DFT results

1. Hf5Nb3 in Pmmn: r2SCAN average volume per atom 21 Å3/atom
2. GeNbSbO5 in P1: r²SCAN+rVV10 average volume per atom 13 Å3/atom
3. CsPbVSe4 in P2_13, non-spin-polarized: r²SCAN+rVV10 formation energy -0.9 eV per atom
4. TaW2Mn4B4 in I4/mmm: PBEsol calculated density 12.06 g/cm^3, E_hull (compound itself excluded from the hull) 146 meV per atom, electronic density of states at the Fermi level N(E_F) 0.85 per eV per atom
5. NbZn in P4/mmm: r2SCAN calculated density 8.28 g/cm^3, cohesive energy (E_coh) 4.07 eV per atom, electronic density of states at the Fermi level N(E_F) 0.431 per eV per atom
6. Y2PtSe4 in P2_1/c: r²SCAN+rVV10 average volume per atom 25 Å3/atom
7. Y2TaO5 in P-1: r2SCAN average volume per atom 13 Å3/atom
8. Sr2ScO3 in I4mm: r2SCAN (remark: the magnetic order is undecided) maximum on-site magnetic moment 0.05 μB, magnetization 0.11 T, abs((N_↑ − N_↓)/(N_↑ + N_↓)) at E_F 50 %
9. Fe7Al8 in C2/m: r2SCAN average volume per atom 13 Å3/atom
10. NaNbO3 in P-1: r2SCAN formation energy -2.6 eV per atom; vs observed: NaNbO3 (orthorhombic perovskite, Pbcm): formation enthalpy = -1299 kJ/mol (powder, 298 K, oxide melt solution calorimetry with thermochemical cycle)
11. Hf4Zr3N in Cmc2_1: r2SCAN average volume per atom 20 Å3/atom
12. Fe3Ni in Pm-3n: r2SCAN modulus of elasticity in shear 103 GPa, E 261 GPa
13. BiGaO2(CO3) in P2_1/c: r²SCAN+rVV10 average volume per atom 11 Å3/atom
14. ZnSi3P2 in C2: LAK formation energy -0.3 eV per atom
15. Y2NiSiO6 in C2/m: r²SCAN+U average volume per atom 10 Å3/atom
16. BiGeS4 in P1, no spin: r²SCAN+rVV10 formation energy -0.2 eV per atom
17. AlTe2I in I2_12_12_1: HSE06 calculated direct band gap 1.38 eV, calculated E_g^SOC 1.21 eV
18. BiSb2Se5 in C2/m: r²SCAN+rVV10 formation energy -0.3 eV per atom
19. InCr2BS6 in Pnma: r²SCAN+rVV10 (remark: the magnetic order is undecided) maximum on-site magnetic moment 2.67 μB, magnetization 0.39 T, energy advantage of parallel spin alignment over the best alternative arrangement 1 meV per magnetic atom
20. Fe7Co3Al10 in P2/m, (106) face: r2SCAN WF 4.7 eV
21. AsTeO4Br in P2_1/m: r²SCAN+rVV10 formation energy -1.0 eV per atom
22. CaY2Po4 in C2/m: r²SCAN+rVV10 bulk elastic modulus 29 GPa
23. TaMoO4 in P2/c: r2SCAN formation energy -2.5 eV per atom
24. NaPbNdIrO6 in P2_1: HSE06 (remark: 4f levels left out) calculated direct band gap 1.47 eV